First-principles data

| formula | space group | system | expt. | method | remark | result |
|---|---|---|---|---|---|---|
| Pt2Ni3Ge4 | P3m1 | - | - | PBEsol | without LO-TO splitting | top zone-centre optical mode 356 cm⁻¹ |
| C14H6Mn2O6 | P-1 | at 1.5 GPa | - | LDA | - | calculated direct gap Eg,dir 2.388 eV |
| Ba2PdHg3Ga4 | P-4m2 | keeping the Ba2PdAu3Ga4 lattice | - | r2SCAN+SOC | - | electronic DOS in a window of about ±0.2 eV centered on the Fermi energy 0.376 states/eV per atom |
| CrNi2Al3 | P4/mmm | under biaxial strain of -1% in the (001) plane | - | PBEsol | not the ground state | volume 12.2 Å³ per atom |
| Ni7Pd2 | P-31m | - | - | LDA | doubtful: it includes the strain energy of another functional's geometry | ΔHf 0.09 eV atom⁻¹ |
| La4Zn3 | R-3 | - | - | HSE06 | - | ΔHf -0.24 eV atom⁻¹ |
| orthorhombic perovskite SZO | Pnma | +2.4% [100] uniaxial strain, lateral dimensions fixed | - | CAM-B3LYP | - | calculated band-gap energy 8.49 eV |
| BaInVF6 | P3m1 | up-up-down spin configuration | - | r²SCAN | - | largest on-site spin moment 1.523 μ_B; energy with respect to the calculation started from parallel spins 0.003 meV per V atom |
| Sc2Al3P3S3 | Pmm2 | - | - | PBEsol | - | volume 23.3 Å³ per atom |
| body-centered cubic lead | - | +1% [001] uniaxial strain | - | MEAM (force field) | - | ΔE vs. the undeformed cell 0.174 meV atom⁻¹; uniaxial stress (+ tensile, − compressive) 0.203 GPa |
| Nb4Ru2NiAl9 | P4mm | - | - | PBEsol | - | ΔHf -0.30 eV atom⁻¹ |
| HoCsSe2 | R-3m | - | - | PBEsol | - | largest on-site spin moment 3.787 μ_B |
| PbNi2F6 | P-31m | - | - | WC | - | magnetic moment per atom 0.44 Bohr magnetons per atom |
| TaMoAsP | Imm2 | - | - | LDA | doubtful: it includes the strain energy of another functional's geometry | ΔHf -0.66 eV atom⁻¹ |
| Ir3Si2 | P-3m1 | under biaxial strain of -2% in the (0001) plane | - | HSE12s | - | electronic DOS in a window of about ±0.2 eV centered on the Fermi energy 0.173 states/eV per atom |
| Na2La2SbCl5 | I4/mmm | at 2 GPa | - | TASK | - | calculated direct gap Eg,dir 0.498 eV |
| Ba4Sr6PdPt | Pmmm | - | - | BEEF-vdW | - | calculated band-gap energy 0.00 eV |
| SrAu4Bi4 | I4/m | - | - | HSE06 | - | volume 27.5 Å³ per atom |
| La2Rh4GaAl3 | P-4m2 | - | - | PBEsol | - | frequency of the lowest Γ-point optical mode (negative values denote imaginary frequencies) 47.85 cm⁻¹ |
| rubidium dibromoiodide | R-3m | -1.2% [0001] uniaxial strain | - | HSE06 | - | volume 55.7 Å³ per atom |
| diplatinum silicide | Fm-3m | - | - | vdW-DF3-opt1 | - | frequency of the lowest Γ-point optical mode (negative values denote imaginary frequencies) 158.2 cm⁻¹ |
| BaCrS2 | P4/nmm | - | - | PBEsol | - | cell parameter a 4.534 Å; unit-cell edge length c 8.934 Å; mass density 4.583 g/cc; average nearest-neighbor distance 2.540 Å; shortest Cr–neighbor distance in the first coordination shell 2.348 Å; longest center-to-vertex distance in the Cr coordination polyhedron 2.395 Å |
| Na3AuTe2 | I4132 | +3.6% [111] uniaxial strain | - | HSE06 | - | volume 31.4 Å³ per atom |
| AgAlIBr3 | P1 | - | - | r²SCAN | doubtful | directional harmonic mean hole mass ⟨1/mh*⟩⁻¹ 1.582 m_0 |
| NiAg3 | P63/mmc | - | - | WC | - | electronic DOS in a window of about ±0.2 eV centered on the Fermi energy 0.537 states/eV per atom |
| LaY3Si4 | Cm | Cm order with 44% unlike pairs | - | r2SCAN+D3(BJ) | - | ΔHf -0.87 eV atom⁻¹ |
| GaBN2 | P-6m2 | - | - | BEEF-vdW | doubtful: it relaxed to a cell whose proportions differ from the given one's by over 8% | directional harmonic mean hole mass ⟨1/mh*⟩⁻¹ 0.532 m_0; polycrystalline shear modulus in the Voigt-Reuss-Hill approximation 15.23 GPa; Young's modulus (Voigt–Reuss–Hill average) 42.75 GPa; single-crystal elastic constant C11 325.0 GPa; single-crystal elastic constant C12 282.4 GPa |
| LiMgCu12Al2 | Imm2 | -1.6% biaxial strain in the (010) plane | - | r²SCAN | - | electronic DOS in a window of about ±0.4 eV centered on the Fermi energy 0.248 states/eV per atom; ΔE vs. the undeformed cell 6.114 meV atom⁻¹; average in-plane stress (tensile positive) -5.057 GPa |
| CSe | Pnma | - | - | HSE06+D3 | - | cell parameter a 8.404 Å; lattice constant b 7.029 Å; unit-cell edge length c 4.473 Å; mass density 2.287 g/cc; average nearest-neighbor distance 1.659 Å; shortest Se–neighbor distance in the first coordination shell 1.659 Å |
| tetragonal rutile vanadium dioxide | - | - | VO2 (monoclinic M1, P21/c): bulk modulus = 194 GPa (single crystal, 300 K, single-crystal XRD equation of state) | r²SCAN | - | incompressibility 246 GPa |
| Na2LaSbSe4 | P2/m | - | - | r2SCAN0 | - | calculated direct gap Eg,dir 2.778 eV |
| Ga4SiC4 | P63mc | -0.75% biaxial strain in the (0001) plane | - | HSE06 | - | cell parameter a 3.275 Å; unit-cell edge length c 22.73 Å; mass density 5.585 g/cc; average nearest-neighbor distance 1.959 Å; shortest C–neighbor distance in the first coordination shell 1.882 Å; longest center-to-vertex distance in the C coordination polyhedron 2.156 Å |